Computed values

crystal  symmetry  theory  result  observed
MgAl2Te4  I-4  AFQMC on the volume (with the RPA's size correction)  bulk modulus from auxiliary-field quantum Monte Carlo 32.3 GPa; equilibrium volume V$_{0}$ from auxiliary-field QMC 32.21 Å³/atom; volume correction ΔV/V from AFQMC -2.2 %  -
defect chalcopyrite CdGa$_{2}$S$_{4}$  -  AFQMC on the volume (with the RPA's size correction)  bulk modulus from auxiliary-field quantum Monte Carlo 48.3 GPa; equilibrium volume V$_{0}$ from auxiliary-field QMC 22.30 Å³/atom; volume correction ΔV/V from AFQMC -2.4 %  volume = 22.37 Å³/atom (diffraction)
Ca$_{3}$PCl$_{3}$ perovskite  -  AFQMC on the volume (with the RPA's size correction)  bulk modulus from auxiliary-field quantum Monte Carlo 42.8 GPa; equilibrium volume V$_{0}$ from auxiliary-field QMC 26.06 Å³/atom; volume correction ΔV/V from AFQMC 0.9 %  volume = 26.22 Å³/atom (diffraction)
CaMgO$_{2}$  #59  AFQMC on the volume (with the RPA's size correction)  bulk modulus from auxiliary-field quantum Monte Carlo 129.6 GPa; equilibrium volume V$_{0}$ from auxiliary-field QMC 11.69 Å³/atom; volume correction ΔV/V from AFQMC 0.9 %  -
tetragonal BaO2  I4/mmm  AFQMC on the volume (with the RPA's size correction)  bulk modulus from auxiliary-field quantum Monte Carlo 80.2 GPa; equilibrium volume V$_{0}$ from auxiliary-field QMC 16.36 Å³/atom; volume correction ΔV/V from AFQMC -1.4 %  bulk modulus = 105 GPa, volume = 16.52 Å³/atom (diffraction)
RuSi4P4  P1  AFQMC on the volume (with the RPA's size correction)  bulk modulus from auxiliary-field quantum Monte Carlo 135.2 GPa; equilibrium volume V$_{0}$ from auxiliary-field QMC 16.66 Å³/atom; volume correction ΔV/V from AFQMC -0.4 %  -
cubic antiperovskite Sr$_{3}$PN  -  AFQMC on the volume (with the RPA's size correction and r2SCAN's curve)  bulk modulus from auxiliary-field quantum Monte Carlo 53.8 GPa; equilibrium volume V$_{0}$ from auxiliary-field QMC 25.60 Å³/atom  -
ScAl$_{2}$CON  #166  AFQMC on the volume (with the RPA's size correction)  bulk modulus from auxiliary-field quantum Monte Carlo 188.4 GPa; equilibrium volume V$_{0}$ from auxiliary-field QMC 11.18 Å³/atom; volume correction ΔV/V from AFQMC 0.5 %  -
orthorhombic MgSiN$_{2}$  -  AFQMC on the volume (with the RPA's size correction)  bulk modulus from auxiliary-field quantum Monte Carlo 188.5 GPa; equilibrium volume V$_{0}$ from auxiliary-field QMC 10.66 Å³/atom; volume correction ΔV/V from AFQMC 0.6 %  bulk modulus = 184 GPa (powder)
Mg$_{2}$ScSbO$_{6}$  #146  AFQMC on the volume (with the RPA's size correction)  bulk modulus from auxiliary-field quantum Monte Carlo 173.1 GPa; equilibrium volume V$_{0}$ from auxiliary-field QMC 10.95 Å³/atom; volume correction ΔV/V from AFQMC -0.3 %  -
MgB$_{4}$  #62  AFQMC on the volume (with the RPA's size correction)  bulk modulus from auxiliary-field quantum Monte Carlo 160.7 GPa; equilibrium volume V$_{0}$ from auxiliary-field QMC 8.90 Å³/atom; volume correction ΔV/V from AFQMC 0.2 %  volume = 9.04 Å³/atom (diffraction)
NaAl(CO$_{3}$)(OH)$_{2}$  #74  AFQMC on the volume (with the RPA's size correction)  bulk modulus from auxiliary-field quantum Monte Carlo 60.3 GPa; equilibrium volume V$_{0}$ from auxiliary-field QMC 9.79 Å³/atom; volume correction ΔV/V from AFQMC 0.5 %  volume = 9.84 Å³/atom (diffraction)
Ga$_{2}$SnTe  #122  AFQMC on the volume (with the RPA's size correction)  bulk modulus from auxiliary-field quantum Monte Carlo 56.1 GPa; equilibrium volume V$_{0}$ from auxiliary-field QMC 29.35 Å³/atom; volume correction ΔV/V from AFQMC -2.0 %  -
Ra$_{3}$In$_{2}$O$_{5}$F$_{2}$  #139  AFQMC on the volume (with the RPA's size correction)  bulk modulus from auxiliary-field quantum Monte Carlo 84.4 GPa; equilibrium volume V$_{0}$ from auxiliary-field QMC 17.30 Å³/atom; volume correction ΔV/V from AFQMC -1.1 %  -
CsMgCl$_{3}$  #194  AFQMC on the volume (with the RPA's size correction)  bulk modulus from auxiliary-field quantum Monte Carlo 19.7 GPa; equilibrium volume V$_{0}$ from auxiliary-field QMC 27.17 Å³/atom; volume correction ΔV/V from AFQMC -0.8 %  -
BaAg2O2  I41/amd  AFQMC on the volume (with the RPA's size correction)  bulk modulus from auxiliary-field quantum Monte Carlo 65.3 GPa; equilibrium volume V$_{0}$ from auxiliary-field QMC 18.44 Å³/atom; volume correction ΔV/V from AFQMC -0.5 %  -